Compound, Space group, lab value, Theory, Effective isotropic shear modulus μ [GPa], Orientation-averaged Young's modulus [GPa], ν (polycrystalline), Elastic stiffness coefficient c11 [GPa], Elastic stiffness coefficient c12 [GPa], Elastic stiffness coefficient c13 [GPa]
hafnium tin carbide MAX phase, -, Young's modulus 237 GPa (211 MAX phase), DFT-LDA, 96.6, 241, 0.246, 271, 71.6, 117
rock-salt strontium selenide, -, -, vdW-DF-cx, 29.4, 72.4, 0.231, 109, 13.1, 13.1
cubic perovskite BZO, -, "shear modulus 97.2 GPa (polycrystal, 96% dense, 298 K), Young's modulus 240.5 GPa (polycrystal, 96% dense, 298 K), Poisson's ratio 0.237 (polycrystal, 96% dense, 298 K)", GGA-PBE, 91.9, 229, 0.245, 291, 79.1, 79.1
tetragonal zirconium silicon sulfide, "P4/nmm, No. 129", -, HSEsol, 107, 259, 0.212, 293, 81.5, 84.8